DFT results

* ordered Ba1.5Ca0.5LaN2 in #6, at 6 GPa: GGA-PBEsol volume 21.6 Å³ per atom
* C6H4BClF3PO2 in #15: r2SCAN+D3(BJ)-ATM volume 13.4 Å³ per atom
* trigonal Se: rev-vdW-DF2 (remark: doubtful: it relaxed to a cell whose proportions differ from the given one's by over 8%) volume 25.2 Å³ per atom; vs lab value: volume = 27.10 Å³/atom (diffraction)
* Sc2ZnSb4 (scandium zinc antimonide) in #115: r²SCAN volume 24.4 Å³ per atom
* MgCu2I4 (magnesium copper iodide) in #121: GGA-PBEsol volume 31.4 Å³ per atom
* MoB (molybdenum boride) in #141, -3% uniaxial strain along [001]: mBEEF volume 10.0 Å³ per atom; vs lab value: unstrained MoB (I41/amd): volume = 10.23 Å³/atom (diffraction)
* Mg3TiRh4 in P4/mmm, +2.4% uniaxial strain along [001]: GGA-PBEsol volume 14.6 Å³ per atom
* NbCo2B4 in Immm: r²SCAN volume 8.4 Å³ per atom
* ordered W0.6Mo0.4 in #69, -1.5% uniaxial strain along [001]: r²SCAN volume 15.8 Å³ per atom
* ordered Sn0.25Ge0.75S0.5Te0.5 in #166: GGA-PBEsol volume 23.4 Å³ per atom
* Si5Ge4Sn in Imm2, -1.2% uniaxial strain along [001]: GGA-PBEsol volume 22.2 Å³ per atom
* Ba2CuO2F in #166: GGA-PBEsol volume 21.1 Å³ per atom
* Ir2PtPd intermetallic in #123: HSE volume 14.4 Å³ per atom
* PbCdS2 (lead cadmium sulfide) in #166, at 1.5 GPa: GGA-PBEsol volume 22.0 Å³ per atom
* Y4SiO8 in #12: r²SCAN volume 13.7 Å³ per atom
* CO2 in #136, at 2 GPa: SevenNet-l3i5+D3(BJ) (machine-learned potential) volume 12.5 Å³ per atom; vs lab value: CO2 (Pa-3) at ambient pressure: volume = 14.82 Å³/atom (150 K, diffraction)
* Hf3IrAu2Al3 in P-62m, at 12 GPa: GGA-PBEsol volume 16.4 Å³ per atom
* PbSi7C3Ge5 in R3m, at 12 GPa: HSE12 volume 16.2 Å³ per atom
* RhCo2Ni intermetallic in #25: GGA-PBEsol volume 11.4 Å³ per atom
* TiCo2Sn intermetallic in #123: GGA-PBEsol volume 13.7 Å³ per atom; vs lab value: TiCo2Sn (Fm-3m): volume = 14.02 Å³/atom (diffraction)
* Cd3STe2 in #44, -1% biaxial strain in the (001) plane: r2SCAN+rVV10 volume 31.0 Å³ per atom
* FeCu3F7 (iron copper fluoride) in #65: PET-OMat-S (machine-learned potential) volume 12.6 Å³ per atom
* Ag3AsS4 in #31, at 0.5 GPa: r²SCAN volume 22.1 Å³ per atom; vs lab value: Ag3AsS4 (Pmn21) at ambient pressure: volume = 22.33 Å³/atom (diffraction)
* Cd2LaRh intermetallic in #63: GGA-PBEsol volume 21.9 Å³ per atom